Computed values

Calculations on HfO₂ (hafnium oxide) (space group Pca2₁) (+1% uniaxial strain along [100]) with r²SCAN yield a longest O–neighbour distance in the first coordination sphere of 2.269 angstrom and an average strain perpendicular to the loading direction of -0.226 %.

Calculations on the Ba-Ni-Pt compound Ba₂Ni₂Pt (space group P-3m1) with LDA yield a density of states within about 0.4 eV of the Fermi energy of 0.865 states/eV per atom and a mixing enthalpy with respect to P-3m1 Ba₂Ni₃ and P-3m1 Ba₂Pt₃ of -78.56 meV/atom.

Calculations on YZnSbO (space group P4/nmm) with M06-HF yield a computed lowest direct bandgap of 6.158 eV.

Calculations on Ga4SnAs2Se (space group I-42m) with GGA-PBEsol yield a V/N of 25 Å3/atom.

With GGA-PBEsol, we obtain for ordered In₀.₂₅Al₀.₇₅As₀.₂₅Sb₀.₇₅ (space group Cm) (at 3 GPa) a V/N of 27 Å3/atom.

Calculations on rock salt calcium oxide (space group Fm-3m) (-1.6% biaxial strain in the (111) plane) with LDA (remark: without LO-TO splitting) yield a maximum zone-center phonon frequency (no LO-TO splitting) of 311 cm⁻¹. When unstrained CaO (Fm-3m) is measured, the highest zone-centre phonon is 295 cm⁻¹ (infrared dielectric response).

Calculations on ordered In₀.₅Al₀.₅P₀.₂₅As₀.₇₅ (space group P-4m2) (+2% biaxial strain in the (110) plane, other dimensions held) with rev-vdW-DF2 yield a strain energy of 8.373 meV/atom and a half-trace of the in-plane stress tensor (compression negative) of 2.500 GPa.

Calculations on the Zr-Ru-Zn-In compound ZrRuZnIn (space group F-43m) with r²SCAN yield a density of states within about 0.2 eV of the Fermi energy of 0.803 states/eV per atom, a ⟨vF⟩ of 3.290 10⁵ m/s, a direction-averaged ωp of 4.059 eV and a directionally averaged resistivity–mean free path product of 11.54 10⁻¹⁶ Ω m².

With rVV10, we obtain for Ge2BiNbO6 (space group R3) a softest optical mode frequency at q = 0 (negative if unstable) of 43.86 cm⁻¹.

With PET-OMAD-S (machine-learned potential), we obtain for Si₇C (space group P-4m2) (-0.8% biaxial strain in the (110) plane) a V/N of 17 Å3/atom.

With r²SCAN, we obtain for EuCu2Sn2 (space group C2/m) a magnetic moment of 1.4 Bohr magnetons per atom.

Calculations on barium tin telluride (BaSnTe) (space group P-6m2) with GGA-PBEsol (remark: without LO-TO splitting) yield a maximum zone-center phonon frequency (no LO-TO splitting) of 93 cm⁻¹.